{"formula": "InAu2Ag", "sg": "F-43m", "xc": "WC", "density of states within about 0.2 eV of the Fermi level [states/eV per atom]": 0.272, "mean Fermi velocity [10⁵ m/s]": 13.11}
{"formula": "AlGaN2", "sg": "Pm", "case": "(010) biaxial strain, ε = -1.2%", "xc": "PBEsol", "volume [Å³ per atom]": 10.7}
{"formula": "Ge3SiO8", "sg": "Cmmm", "case": "(001) biaxial strain, ε∥ = +1.5%, ε⊥ = 0", "xc": "TASK", "hole mass (harmonic mean over directions) [m_e]": 1.396}
{"formula": "Si2CO6", "sg": "C2", "case": "[010] axis strained uniaxially by -1%", "xc": "PBE", "volume [Å³ per atom]": 10.6}
{"formula": "ZrLi2TeO6", "sg": "R3", "xc": "PBE", "volume [Å³ per atom]": 11.0, "experimental value": "volume 10.69 Å³/atom (diffraction)"}
{"formula": "Co3W", "sg": "Pmmm", "case": "ferromagnetic configuration", "xc": "PBEsol", "lattice constant a [Å]": 2.594, "lattice constant b [Å]": 3.471, "lattice constant c [Å]": 5.087, "density [g/cm³]": 13.08, "mean distance to the nearest neighbour [Å]": 2.443}
{"formula": "Nb3Te5Se", "sg": "Cm", "xc": "PET-OMat-S (machine-learned potential)", "lowest optical phonon at the zone centre (negative if imaginary) [cm⁻¹]": 68.07}
{"formula": "Mo2WS4TeSe", "case": "two-dimensional structure, biaxially strained in plane by -1.5%", "xc": "PBEsol", "remark": "doubtful", "electron affinity [eV]": 3.54}
{"formula": "Zn2Hg2Cd3Te7", "sg": "R3m", "case": "(0001) biaxial strain, ε = +1.5%", "xc": "PBE", "lattice constant a [Å]": 4.669, "lattice constant c [Å]": 78.21, "density [g/cm³]": 5.946, "mean distance to the nearest neighbour [Å]": 2.807, "shortest distance from Zn to its first shell of neighbours [Å]": 2.676, "longest distance from Zn to its first shell of neighbours [Å]": 2.800}
{"formula": "Sn2SSe3", "sg": "C2", "xc": "WC", "hole mass (harmonic mean over directions) [m_e]": 0.400}
{"formula": "La5N4P", "sg": "C2/m", "xc": "PBE+D3", "formation energy [eV per atom]": -1.34}
{"formula": "SnCsI2Br perovskite", "sg": "P4/mmm", "xc": "B3PW91", "calculated band gap [eV]": 1.36, "experimental value": "SnCsI2Br (phase not stated): optical gap 1.37 eV (Tauc plot)"}